compound	symmetry	system	theory	remark	result	measured
NaSbBr2Cl2	Pm, no. 6	(100) plane strained biaxially by +1%	PBE+D3(BJ)	-	V/N 29.9 Å3/atom	-
CdAl2O4	Fd-3m, no. 227	at the lattice parameters of ZnAl2O4	GGA-PBE	-	mean nearest-neighbor separation 1.918 Å; average Cd-site bond length (4 nearest neighbors) 2.052 Å	-
Ba2ZrSnO6	Fm-3m, no. 225	(001) plane strained biaxially by -1%	GGA-PBE	-	strain energy 3.046 meV/atom; mean biaxial stress (tension positive) -3.116 GPa	-
layered LiTiO2	R-3m	-0.8% uniaxial strain along [1-100]	GGA-PBE	-	N(E_F) 0.408 states/eV per atom; mean carrier speed at the Fermi energy 4.214 10⁵ m/s; strain energy 0.315 meV/atom; uniaxial normal stress (compression negative) -2.095 GPa	-
KBiHf2O6	Pmm2, no. 25	-	GGA-PBEsol	-	V/N 13.9 Å3/atom	-
Mg4GeSiO8	P3m1	-	GGA-PBE	-	orientationally averaged effective hole mass (harmonic average) 3.502 m_e	-
ZrSiO4	P63mc	+3% biaxial strain in the (0001) plane, other dimensions held	rigid-ion Morse (force field)	-	strain energy 30.27 meV/atom; mean biaxial stress (tension positive) 6.254 GPa	-
HfSnS4	-	isolated sheet, at the lattice parameters of TiSnS4	r2SCAN meta-GGA	-	electron affinity χ 6.09 eV	-
ordered Hf0.75Zr0.25S2	C2/m, no. 12	uniaxially strained by +3% along [001]	PBE+D3(BJ)	-	V/N 22.0 Å3/atom	-
GeSi3O8	C2/m	-0.8% biaxial strain in the (001) plane	GGA-PBEsol	-	minimum optical phonon frequency ω_min at the Γ point (imaginary modes negative) 198.9 cm^-1	-
defect chalcopyrite CdIn2Te4	I-4, no. 82	+1.6% [001] uniaxial strain, lateral dimensions fixed	SevenNet-l3i5 (machine-learned potential)	-	strain energy 0.857 meV/atom; uniaxial normal stress (compression negative) 0.456 GPa	-
hcp La	-	starting from hexagonal close packing	PET-OMAD-S (machine-learned potential)	doubtful: it relaxed to a cell whose proportions differ from the given one's by over 8%	V/N 33.8 Å3/atom	La (Fm-3m): volume 37.13 Å³/atom (diffraction)
TaSi2C3	P3m1, no. 156	(0001) plane strained biaxially by -2.4%	r2SCAN meta-GGA	-	out-of-plane strain ε_⊥ for the (0001) orientation 1.120 %	-
SrSnF4	P4/nmm	-	DFT-LDA	-	V/N 14.7 Å3/atom	-
NaNbO3	Amm2	-	PBE0@PBE	-	computed smallest direct gap 5.499 eV	NaNbO3 (Pbcm): smallest direct gap 4.45 eV (295 K, spectroscopic ellipsometry)
Ta3GeO8	I-42m, no. 121	-	GGA-PBE	doubtful	electronic DOS in a window of about ±0.4 eV centered on the Fermi energy 0.334 states/eV per atom	-